{"compound": "cubic Se2 Sn1", "space_group": "Fd-3m, cubic", "system": "temperature: 300", "method": "r²SCAN", "c-axis κ_lat at 300 K from first-principles Boltzmann transport (r²SCAN) [W/mK]": 3.68, "experimental value": "Se2 Sn1 (P-3m1): thermal conductivity = 0.9 W/(m K) (single crystal, along c, 300 K, laser flash)"}
{"compound": "half-Heusler ZrPdPb", "system": "temperature: 300", "method": "r²SCAN", "c-axis κ_lat at 300 K from first-principles Boltzmann transport (r²SCAN) [W/mK]": 10.04}
{"compound": "monoclinic B2 O3", "space_group": "Cc, monoclinic", "system": "temperature: 300", "method": "r²SCAN", "c-axis κ_lat at 300 K from first-principles Boltzmann transport (r²SCAN) [W/mK]": 107.27, "experimental value": "B2 O3 (amorphous): thermal conductivity = 0.52 W/(m K) (298 K, hot-wire)"}
{"compound": "MgZnO2", "space_group": "Pmc21", "system": "temperature: 300", "method": "r²SCAN", "c-axis κ_lat at 300 K from first-principles Boltzmann transport (r²SCAN) [W/mK]": 32.62}
{"compound": "cubic BaSnO3", "system": "temperature: 300, grain: 20", "method": "r²SCAN", "c-axis κ_lat at 300 K from first-principles Boltzmann transport (r²SCAN) [W/mK]": 8.71, "experimental value": "thermal conductivity = 9.7 W/(m K) (ceramic, 298 K, 95% dense, laser flash)"}
{"compound": "CuBe2BS4", "space_group": "I-42m", "system": "temperature: 300", "method": "r2SCAN+rVV10", "c-axis κ_lat at 300 K from first-principles Boltzmann transport (r²SCAN) [W/mK]": 24.60}
{"compound": "trigonal ordered Ga0.5Al0.5N", "space_group": "P3m1, trigonal", "system": "temperature: 300", "method": "r²SCAN", "c-axis κ_lat at 300 K from first-principles Boltzmann transport (r²SCAN) [W/mK]": 134.40}
{"compound": "Cu2GaBS4", "space_group": "Pna21", "system": "temperature: 300", "method": "r²SCAN", "c-axis κ_lat at 300 K from first-principles Boltzmann transport (r²SCAN) [W/mK]": 7.71}